Ho3InN (Pm-3m): calculated and measured properties

Volume. Calculations give 21.57 Å³/atom with r²SCAN and 21.41 Å³/atom with r2SCAN+rVV10. In the lab it is 21.59 Å³/atom (diffraction).